First-principles data

| compound | space group | case | functional | remark | result | experiment |
|---|---|---|---|---|---|---|
| Y3Ge2F | No. 115 | - | GGA-PBE | - | average volume per atom 24.1 Å^3/atom | - |
| Ta3Sb | No. 223 | - | PET-OMAD-S (machine-learned potential) | - | E_form -0.15 eV atom⁻¹ | - |
| CaCl2 | - | two-dimensional (2D) nanosheet, bilayer, parallel stacking, Cl over Ca | optB88-vdW | - | theoretical direct gap Eg,dir 5.834 eV | - |
| HfSeTe | - | two-dimensional (2D) nanosheet, bilayer, 180° twist, Te on top of Hf | PBE+D3(BJ) | doubtful | work function Φ 4.83 eV | - |
| KTlTeCl6 | No. 216 | (1,1) superlattice | GGA-PBE | - | reciprocal of the direction-averaged inverse hole effective mass 2.270 mₑ | - |
| Sr2HfTaO6 | No. 123 | (1,1) superlattice | RPBE | - | average DOS within approximately ±0.4 eV of the Fermi level 0.181 states/eV per atom | - |
| Pt3Se4Te2 | - | two-dimensional (2D) nanosheet, bilayer, parallel stacking, Se over Te | LDA | doubtful | work function Φ 5.54 eV | - |
| cubic KTaO3 | - | - | GGA-PBE | - | mass per unit volume 6.808 g/cm^3; average nearest-neighbor distance 2.181 Å; lattice parameter a 4.029 Å; mean Ta–neighbor distance (6 nearest neighbors) 2.014 Å | density 6.97 g/cm³ (perovskite), a = 3.989 Å (single crystal) |
| Ag2AlInTe4 | P2221 | 2 + 2 superlattice | r²SCAN | - | electron effective mass 0.11 mₑ | - |
| WSeTe | - | sheet, two layers, turned 180°, Te over W | r²SCAN | doubtful | CBM depth below vacuum 4.58 eV | - |
| SrFeO2 | P4/mmm | - | GGA-PBEsol | - | lattice parameter a 3.842 Å; lattice parameter c 3.484 Å; mass per unit volume 5.667 g/cm^3; average nearest-neighbor distance 2.089 Å; mean Sr–neighbor distance (8 nearest neighbors) 2.593 Å | a = 3.991, c = 3.475 Å (295 K, synchrotron powder X-ray diffraction) |
| Ba3SrBiSb | No. 47 | (2,2) superlattice | MACE-MPA-0 (machine-learned potential) | - | E_form -0.82 eV atom⁻¹ | - |
| Th2Sn3Bi3 | R-3m | 2 + 2 superlattice | r²SCAN | - | mass per unit volume 10.46 g/cm^3; average nearest-neighbor distance 3.315 Å; lattice parameter a 6.816 Å; lattice parameter c 34.27 Å; mean Sn–neighbor distance (12 nearest neighbors) 3.389 Å; mean Bi–neighbor distance (12 nearest neighbors) 3.491 Å | - |
| HgZnSe2 | No. 160 | - | PBE0 | - | theoretical energy gap 1.02 eV | - |
| HfZrSSeTe2 | P3m1 | 1 + 1 superlattice | PBE+D3(BJ) | - | average DOS within approximately ±0.4 eV of the Fermi level 0.237 states/eV per atom | - |
| GeBi2SeTe3 | - | two-dimensional (2D) nanosheet, bilayer, parallel stacking, Te over Se | rev-vdW-DF2 | doubtful | work function Φ 4.46 eV | - |